Ga2AlAs3 (space group Cmc21, No. 36), Cmc21 ordering, 33% unlike pairs
functional: PBEsol
volume: 22.8 Å³/atom

WAu2Ni2 (space group C2/m, No. 12)
functional: MACE-MPA-0 (machine-learned potential)
shear modulus (Hill average): 62.55 GPa
Young's modulus (Hill average): 170.8 GPa
Poisson's ratio (Hill average): 0.365
longitudinal speed of sound in a polycrystal: 4.313 km/s
transverse speed of sound in a polycrystal: 1.988 km/s
elastic Debye temperature: 272.9 K

UCu2Si2 (space group P4/nmm, No. 129)
functional: OFR2
net magnetic moment: 0.46 μB/atom
measured: UCu2Si2 (I4/mmm): saturation moment per atom = 0.35 μB (single crystal, 2 K, magnetisation)

MoPt3 (space group Pmmm, No. 47)
functional: HSE06
calculated band gap: 0.00 eV